Calculated properties

At the a Pourbaix diagram (r2SCAN, with tabulated energies of ions and oxides) level, Mn2Na2Si2O7 (space group C2) (pH: 7) shows a driving force to decompose in water at pH 7 and 0.6 V of 0.23 eV per atom, a share of its atoms other than O and H that dissolve or leave as gas at pH 7 and 0.6 V of 100 % and a volume of the solids with oxygen that it turns into at pH 7 and 0.6 V, over its own of 0.0.